HSE gives InZn₃Zr₄ [#123] a V/N of 19.4 Å³ per atom.
r²SCAN predicts that MgPtLa₂N [#123] has a mass per unit volume of 7.909 g/cm³, a ⟨dNN⟩ of 2.501 Å, an a-axis length of 5.102 Å, a lattice constant c of 4.123 Å and a ⟨dNN⟩ (Mg site, 2-fold coordination) of 2.062 Å.
GGA-PBEsol gives Sr2Lu2Cu2Se3S3 [Cm] (-1.5% uniaxial strain along [010]) a V/N of 21.4 Å³ per atom.
r²SCAN gives CdBeGeS₃O [#1] (ε_biax = +2% in the (010) plane, all other strains zero) an E_strained − E_unstrained of 6.923 meV per atom and a mean in-plane normal stress in the tension-positive convention of 2.829 GPa.
HSE gives ZnPd₃Ag₂ [#123] a V/N of 15.6 Å³ per atom.
r²SCAN gives AuCu2AsTe4 [I-42m] (on the lattice of AgCu2AsTe4) a ⟨dNN⟩ of 2.596 Å and a ⟨dNN⟩ (Au site, 4-fold coordination) of 2.724 Å.
r²SCAN gives Cs₂AsCl₅ [#107] a static εr of 6.7.
r²SCAN predicts that NiCo₃RhNb [#160] has a mass per unit volume of 9.709 g/cm³, a ⟨dNN⟩ of 2.462 Å, an a-axis length of 4.643 Å, a lattice constant c of 11.85 Å, a mean Ni–neighbor distance (6 nearest neighbors) of 2.387 Å and a mean Co–neighbor distance (6 nearest neighbors) of 2.344 Å.
optB88-vdW gives AlTi₅ [#65] an electronic DOS in a window of about ±0.2 eV centered on the Fermi energy of 1.307 states/eV per atom.
r²SCAN+D3(BJ)-ATM+SOC gives TiWSi₂ [#44] an electronic DOS in a window of about ±0.2 eV centered on the Fermi energy of 0.328 states/eV per atom and a Fermi velocity averaged over the Fermi surface of 5.483 10⁵ m/s.
GGA-PBEsol gives Lu2Si2O7 [C2/m] (+3% biaxial strain in the (100) plane, other dimensions held) (remark: without LO-TO splitting) a highest phonon wavenumber at q = 0 (without LO–TO splitting) of 1049 cm^-1.
Stillinger-Weber (force field) predicts that Zn₅S₃SeTe [#160] has a V/N of 22.3 Å³ per atom.
PBE0 gives Ga₂AgNaS₄ [#121] a calculated Eg (direct) of 3.099 eV.
PET-MAD-S 1.6 (machine-learned potential) gives Mg₂CaPAs [#156] a c44 of 45.37 GPa, a Poisson's ratio (Hill) of 0.183, an isotropic aggregate VP of 6.197 km/s, an aggregate shear-wave velocity VS of 3.858 km/s and a Debye temperature ΘD from the average sound velocity of 449.0 K.
HSE gives Al₂In₃P₃As₂ [#160] an electron effective mass of 0.10 m₀.
GGA-PBEsol predicts that NiAuCd2 [R3m] (remark: without LO-TO splitting) has a highest phonon wavenumber at q = 0 (without LO–TO splitting) of 232 cm^-1.
LDA predicts that NaBrCl2 [P63/mmc] has a V/N of 27.9 Å³ per atom.
WC predicts that AlTiC [#129] has an electronic DOS in a window of about ±0.2 eV centered on the Fermi energy of 0.487 states/eV per atom.
Measurements on Pd3Zr (P63/mmc) find a volume of 15.74 Å³/atom (diffraction). r²SCAN predicts that Pd₃Zr [#139] has a V/N of 16.1 Å³ per atom.
OFR2 gives SnCdAg₂S₄ [#6] a V/N of 24.2 Å³ per atom.
r²SCAN gives Ca2Os2Ge2C [C2/m] a mass per unit volume of 8.069 g/cm³, a ⟨dNN⟩ of 2.276 Å, an a-axis length of 11.07 Å, a b lattice parameter of 4.139 Å, a lattice constant c of 7.146 Å and a conventional-cell β of 129.0 degrees.
rSCAN gives W₂MoTa [#225] (at the lattice parameters of TaNbW₂) an electronic DOS in a window of about ±0.2 eV centered on the Fermi energy of 0.380 states/eV per atom and a Fermi velocity averaged over the Fermi surface of 7.846 10⁵ m/s.
HSE predicts that In₂Mg₂Ag₂TeSe₅ [#1] (remark: doubtful) has an orientationally averaged effective hole mass (harmonic average) of 0.814 m₀.
PBEsol+D3 predicts that InTlO₂ [#166] has a formation energy per atom of -1.28 eV atom⁻¹.
r²SCAN+D3(BJ)-ATM gives BaAuO2 [C2/m] a V/N of 17.9 Å³ per atom.
r²SCAN predicts that PtSnO₄ [#109] has a formation energy per atom of -1.23 eV atom⁻¹.
WC predicts that TiV2Cr [P4/mmm] has a V/N of 13.4 Å³ per atom.
HSE gives InCo [#221] (remark: doubtful) a V/N of 17.2 Å³ per atom.
RS-DDH+SOC predicts that TiAg₂CdS₄ [#82] has a calculated Eg (direct) of 2.506 eV.
GGA-PBEsol predicts that A15 SnMo₃ has a V/N of 16.3 Å³ per atom.
WC gives GaIrHfMg [#216] an electronic DOS in a window of about ±0.2 eV centered on the Fermi energy of 0.427 states/eV per atom and a Fermi velocity averaged over the Fermi surface of 4.614 10⁵ m/s.
r²SCAN+D3(BJ)-ATM predicts that SiGeN₂O [#1] has a formation energy per atom of -1.22 eV atom⁻¹.